Computed values

| Crystal | Symmetry | System | measured | Method | Theoretical energy band gap [eV] |
|---|---|---|---|---|---|
| rock-salt KI | - | - | band gap 6.3 eV (rocksalt, 80 K, direct, Γ15(3/2)-Γ1 interband threshold, optical absorption) | PBE0@PBE | 5.71 |
| GaB<sub>2</sub>N<sub>2</sub>P | I-4m2, No. 119 | - | - | GW (G0W0@PBEsol) | 1.77 |
| MgZnO<sub>2</sub> | R-3m, No. 166 | biaxially strained by +4.5% in the (0001) plane | MgZnO2 (alloy, P63mc): band gap 4.5 eV (film) | HSE06@PBE | 3.92 |
| MgCN2 | R-3m | - | - | PBE0@PBE | 5.81 |